According to PBE+U, Na2KIrF6 [Fm-3m] has a computed Eg^dir of 1.498 eV.
According to HSE06@PBE, tetragonal spinel LiZnNbO4 (+1.6% uniaxial strain parallel to [001]) has a computed Eg^dir of 5.001 eV.
As measured, Mg3Ru2 (P4132) has a volume of 16.68 Å³/atom (293 K, diffraction). At the PBE level, Mg3Ru2 [P4_132] shows a V/N of 16.8 A^3/atom.
According to optB86b-vdW, NaScHf2O6 [I-42m] (under 16 GPa pressure) has a harmonic mean of the directional hole effective masses of 1.201 m_0.
Experimentally, Y2O3 (Ia-3) has a volume of 14.87 Å³/atom (diffraction). At the PET-OMat-S (machine-learned potential) level, A-type Y2O3 [P-3m1] shows a V/N of 13.7 A^3/atom.
According to PBEsol, Pt2Zn3 [P6_3/mmc] has a heat of formation of -0.23 eV per atom.
According to PBE, PtCoGeSi [Pmn21] has a mean density of states in a window of roughly ±0.2 eV centred on EF of 0.267 states/eV per atom.
According to PBEsol, InGa4Sb3As2 [R3m] has a computed band-gap energy of 0.00 eV.
At the r2SCAN+rVV10 level, ScVBr6 [P-31m] (+2% uniaxial strain parallel to [1-100]) shows a magnetic moment per atom of 0.25 Bohr magnetons per atom.
According to PBE, YGaN2 [P-4m2] has a harmonic mean of the directional hole effective masses of 1.464 m_0, a Voigt–Reuss–Hill shear modulus of 35.26 GPa, a Young's modulus (Voigt–Reuss–Hill average) of 96.69 GPa, an elastic stiffness constant C11 of 209.0 GPa and an elastic stiffness constant C12 of 60.10 GPa.
According to HSE06, SrCaPbTiO6 [I-4] has a computed band-gap energy of 3.21 eV.
According to PBE, PbAg2ZrTe4 [Cmm2] (lattice fixed to that of BaAg2ZrTe4) has a computed Eg^dir of 1.156 eV.